Simulation summary

[AM05] ordered Mg0.5Zn0.5Te (P-4m2, No. 115), biaxial ε∥ = +0.5%, (100) plane: calculated bandgap energy = 1.62 eV
[GGA-PBEsol] AGS (R-3m, No. 166): V/N = 20.0 A^3/atom; vs measured: AgGaS2 (I-42d): volume 21.15 Å³/atom (diffraction)
[r2SCAN+D3(BJ)] platinum(IV) sulfide (R-3m, No. 166), biaxial ε∥ = -1.2%, (0001) plane: ΔE vs. the undeformed cell = 3.911 meV per atom, avg. in-plane stress (+ = tension) = -2.719 GPa
[GGA-PBEsol] BrF2K3 (Immm, No. 71), uniaxial [100] strain of +1.5%: calculated bandgap energy = 4.62 eV